DFT results

ZnAuTi6 [Pm-3, No. 200] was studied in r2SCAN+rVV10, where its calculated band gap equals 0.00 eV.
Within DFT (r2SCAN), the (110) surface of AlHf2Si [Amm2, No. 38] is found to have a surface energy of 1.84 J/m2.
Within band alignment in G0W0 (on r2SCAN's bands), the (010) surface of BiSb3S6 [Pmc21, No. 26] is found to have an ionisation energy by G0W0 of 6.85 eV and an electron affinity by G0W0 of 5.02 eV.
Within r2SCAN+rVV10, the (001) surface of PdNa2Se2 [Cmc21, No. 36] is found to have a surface energy of 0.34 J/m2.
Mo2InAgO8 [C2, No. 5] was studied in hybrid DFT (HSE06), where its calculated least direct gap equals 1.28 eV, its calculated band gap with spin-orbit coupling equals 1.17 eV and its density equals 5.55 g/cm³. Measurements on Mo2InAgO8 (phase not stated) find an optical gap of 2.25 eV (powder, nanostructure, hydrothermal nanosheets, UV-vis diffuse reflectance).
Within DFT (r2SCAN), Pd4Au4In [I4/mmm] is found to have a bulk modulus of 160 GPa.
YCuO3 [Pnma] was studied in DFT (r2SCAN), where its density equals 5.92 g/cm³, its energy above competing phases equals 31 meV/atom and its cohesive energy equals 5.58 eV/atom.
Within hybrid DFT (HSE06), Au8NiCs8I15Br8 [P1, No. 1] is found to have a calculated band gap of 0.00 eV.
Within hybrid DFT (HSE06), LiGe2N3 [Cmc21] is found to have a calculated least direct gap of 4.38 eV and a calculated band gap with spin-orbit coupling of 4.38 eV. In experiments on it, the band gap is 3.9 eV (powder, diffuse reflectance).
The (100) surface of ScCoGa5 [P4/mmm] (no spin) was studied in DFT (r2SCAN), where its surface energy equals 1.33 J/m2.
Al2SiTe [I-42d, No. 122] (start: r²SCAN) was studied in GW (G₀W₀@r2SCAN), where its calculated band gap equals 1.84 eV.
Sn2Ni3Sb [Cmcm, No. 63] was studied in DFT (r2SCAN), where its volume equals 17.0 Å³/atom.